| formula | symmetry | theory | mean atomic volume [Å³ per atom] | lab value |
|---|---|---|---|---|
| SrS3 | Aea2 | r²SCAN+rVV10 | 24.6 | - |
| CaMg5Sb4 | P-3m1 | r²SCAN+rVV10 | 27.0 | - |
| AgCuCdSnS4 | I-4 | HSE06 | 23.1 | - |
| MnAu4 | I4/m | r2SCAN | 17.1 | - |
| Ni5(SO3)4Br2 | P-1 | r²SCAN+U | 13.8 | - |
| Ba4ZrTi3O12 | I4mm | HSE06 | 13.2 | - |
| Ta5W3 | P4/mmm | r²SCAN+rVV10 | 17.0 | - |
| Sc2IrIn | Fm-3m | r2SCAN | 19.1 | - |
| Sr10MnRu4O20 | I4/mmm | r2SCAN | 13.6 | - |
| Ho2O2S | P-3m1 | r²SCAN+rVV10 | 15.9 | - |
| PbSi3O8 | P3_221 | HSE06 | 14.4 | - |
| BaGaBi2 | C2/c | r²SCAN+rVV10 | 32.6 | - |
| Sr2TeCl2 | P-3m1 | r²SCAN+rVV10 | 31.6 | - |
| Ti3Mn2In | P4/mmm | r2SCAN | 15.0 | - |
| CaCu(SeO3)2 | C2/c | r²SCAN+U | 14.2 | - |
| Pd3Ge4 | R-3m | PBEsol | 17.1 | - |
| KBaBi2O6 | I-42m | r2SCAN | 15.6 | - |
| pyrochlore In2Ge2O7 | - | HSE06 | 10.4 | In2Ge2O7 (C2/m): volume 12.73 Å³/atom (300 K, diffraction) |
| Mg4Al6O13 | I-43m | r²SCAN+rVV10 | 12.4 | - |
| SrWN3 | P2_1/c | r²SCAN+rVV10 | 16.4 | - |
| CaIn2O4 | P2_1/c | r²SCANh | 13.8 | - |
| Li3Sr3Ni4N4 | Immm | r2SCAN | 16.6 | - |
| TiTc2Sb | Fm-3m | r2SCAN | 15.6 | - |
| CuPt-ordered InGaP2 | R3m | HSE06 | 23.0 | - |